DFT-PBE gives CuNiCoIr (Pmm2) a volume per atom of 12.2 Å3/atom.
DFT-PBEsol gives ordered Cd0.25Hg0.75S (P-43m) a volume per atom of 25.5 Å3/atom.
DFT-PBE gives wurtzite gallium nitride (P6_3mc) a volume per atom of 11.8 Å3/atom. Experimentally, it has a volume of 11.52 Å³/atom (diffraction).
DFT (r2SCAN) predicts that ordered SrSe0.25S0.75 (Pm-3m) has a volume per atom of 28.5 Å3/atom.
DFT (LDA) gives orthorhombic thallium iodide a volume per atom of 35.4 Å3/atom. In experiments on it, the volume is 38.86 Å³/atom (diffraction).
DFT-PBEsol gives Pb3S2Se (Immm) a volume per atom of 26.5 Å3/atom.
DFT-PBEsol predicts that Ti2C (R-3m) has a volume per atom of 12.8 Å3/atom.
DFT-PBE gives Al2BiScO6 (R3) a volume per atom of 10.7 Å3/atom.
EAM (force field) gives L12 AuAg3 (Pm-3m) a volume per atom of 16.8 Å3/atom.
DFT-PBE gives Cs2InAlBr4Cl2 (I4/mmm) a volume per atom of 35.6 Å3/atom.
DFT-PBEsol gives PtCo2Fe (Pmmm) a volume per atom of 11.9 Å3/atom.
PET-OMAD-S (machine-learned potential) gives Ti2ZrMoHfN5 (Cm) a volume per atom of 10.4 Å3/atom.
DFT (r2SCAN) gives ordered HgTe0.5Se0.5 (P-4m2) a volume per atom of 32.6 Å3/atom.
PET-MAD-S 1.6 (machine-learned potential) predicts that NbZrHfN3 (Imm2) has a volume per atom of 11.6 Å3/atom.
PET-OMat-S (machine-learned potential) gives Ga4Ni3 (C2/m) a volume per atom of 14.6 Å3/atom. As measured, Ga4Ni3 (Ia-3d) has a volume of 13.27 Å³/atom (diffraction).
DFT (r2SCAN) predicts that TiLa3O6 (P-62m) has a volume per atom of 20.2 Å3/atom.